Calculations on the Ag-Cu-Pd-Sn compound Ag<sub>3</sub>CuPd<sub>2</sub>Sn<sub>2</sub> in Amm2 with PET-OMat-S (machine-learned potential) yield a bulk modulus of 101 GPa.
With rev-vdW-DF2, we obtain for ScYAl<sub>2</sub>N<sub>4</sub> (scandium yttrium aluminum nitride) in Pm a computed smallest direct gap of 2.574 eV.
With GFN1-xTB (tight binding), we obtain for SnGeSi<sub>10</sub> in Cm (remark: doubtful: the gap is so narrow that the bands may be inverted) a hole mass (harmonic mean over directions) of 0.230 m_e.
Calculations on Li<sub>2</sub>Sn<sub>2</sub>C<sub>3</sub> (lithium tin carbide) in R3m (P = 2 GPa) with PBE+D3 yield a volume of 14.0 Å³ per atom.
In experiments on LiBi (P4/mmm), a = 3.368, c = 4.256 Å (CuAu (L1_0) type, room-temperature modification, 2-atom tetragonal cell) and the density is 7.43 g/cm³ (tetragonal, X-ray). Calculations on LiBi in P4/mmm with GGA-PBEsol yield a lattice constant a of 3.299 Å, a lattice constant c of 4.248 Å, a density of 7.758 g/cm³ and a mean distance to the nearest neighbour of 3.154 Å.
Calculations on Cd<sub>2</sub>ZnS<sub>2</sub>Se in P3m1 with GGA-PBE yield a bulk modulus of 53 GPa.
With DFT-LDA, we obtain for Ca2PbSnF8 in P4mm a volume of 14.2 Å³ per atom.
Calculations on Ta<sub>2</sub>O<sub>5</sub> (tantalum oxide) in C2/m with PBE+U yield a mean electron mass of 0.43 electron masses.
When Zr (P6/mmm) is measured, the shear modulus is 45.1 GPa (ultrasonic interferometry at 6.9-10.9 GPa) and the Young's modulus is 118.3 GPa (ultrasonic velocities). With EAM (force field), we obtain for omega-phase Zr a shear modulus (Hill average) of 27.60 GPa, a Young's modulus (Hill average) of 75.76 GPa, an elastic constant C11 of 160.5 GPa, an elastic constant C12 of 93.28 GPa, an elastic constant C13 of 49.24 GPa and an elastic constant C33 of 187.5 GPa.
Calculations on a nanosheet of MoS<sub>2</sub> (molybdenum sulfide) with DFT-LDA yield an electron affinity of 4.31 eV.
Experimentally, TaC (Fm-3m) has a volume of 11.04 Å³/atom (diffraction). With DFT-LDA, we obtain for rock-salt TaC in Fm-3m a volume of 10.7 Å³ per atom.
Calculations on Sc<sub>5</sub>FeSb<sub>3</sub> (scandium iron antimonide) in P6<sub>3</sub>/mcm with DFT-LDA yield a net moment of 0.10 μB per atom.
With DFT-LDA, we obtain for the Mg-Hg-Cu compound MgHgCu in Imma an energy of formation of -0.11 eV per atom.
Calculations on thortveitite-type Y<sub>2</sub>Si<sub>2</sub>O<sub>7</sub> ((100) biaxial strain, ε = +1.5%) with PET-OMat-S (machine-learned potential) yield an energy relative to the unstrained cell of 3.620 meV/atom and a mean in-plane stress, positive in tension of 2.892 GPa.
With GGA-PBEsol, we obtain for CdHgTe<sub>2</sub> (cadmium mercury telluride) in P3m1 ((0001) biaxial strain, ε = +1%) a lowest optical phonon at the zone centre (negative if imaginary) of 20.76 cm⁻¹.
Calculations on ScGe2SbTe5 in P3m1 with GGA-PBEsol yield a computed smallest direct gap of 0.398 eV.